Simulation summary

Calculations on Pb8SSe7 [Amm2] (+1% uniaxial strain along [100]) with rev-vdW-DF2 (remark: doubtful) yield a strain energy E$_s$ of 1.061 meV atom⁻¹.
Calculations on RbCaBr$_2$I [Pmma] with AM05 yield a lowest zone-center optical phonon frequency (negative if imaginary) of -30.27 cm-1.
With GGA-PBE, we obtain for PtNi$_3$Ga$_4$ [R3] (biaxial ε$_∥$ = +0.5%, (0001) plane) a DOS near E$_F$ (about ±0.2 eV) of 0.329 states/eV per atom, a strain energy E$_s$ of 0.302 meV atom⁻¹ and a direction-averaged in-plane stress σ$_{ip}$ (positive for tension) of 1.023 GPa.
Calculations on Al2Ga2NP3 [R3m] with PBEsol+D3(BJ) yield a calculated bandgap of 0.00 eV.
Calculations on In$_5$AlN$_6$ [P31m] with r2SCAN meta-GGA yield a m$_e$* of 0.08 m_0.
Calculations on Sn5STe4 [I4/mmm] with PET-OMat-S (machine-learned potential) yield an atomic volume of 31.4 Å³ per atom.
With GGA-PBE, we obtain for Sr$_2$ZrSnO$_6$ [P4/m] (biaxial ε$_∥$ = +2%, (001) plane) a calculated direct gap E$_g$,dir of 3.581 eV.
Calculations on CrPtTe$_4$ [P2/m] (pressurized to 4 GPa) with rev-vdW-DF2 yield an a of 5.395 Å, a b-axis length of 3.931 Å, a c-axis lattice parameter of 6.755 Å, a density of 8.780 g/cm^3, a mean NN distance of 2.667 Å and a smallest first-neighbour distance of chromium of 2.659 Å.
Calculations on HgMg$_2$SeTe$_2$ [I$\bar{4}$m2] with GGA-PBE yield an atomic volume of 32.5 Å³ per atom.
With Stillinger-Weber (force field), we obtain for Cd$_2$STe [P$\bar{4}$m2] (biaxial ε$_∥$ = +1.5%, (110) plane) (remark: without LO-TO splitting) a highest Γ-point phonon frequency of 357 cm-1.
Measurements on GaPO4 (P3121) find a volume of 12.74 Å³/atom (293 K, diffraction). With SevenNet-0 (machine-learned potential), we obtain for α-gallium orthophosphate [P3$_1$21] an atomic volume of 13.7 Å³ per atom.
Calculations on Ag2Fe2B2O7 [Cc] with PBE+U yield an a of 5.102 Å, a b-axis length of 8.966 Å, a c-axis lattice parameter of 16.82 Å and a lattice angle β of the conventional cell of 97.40 °.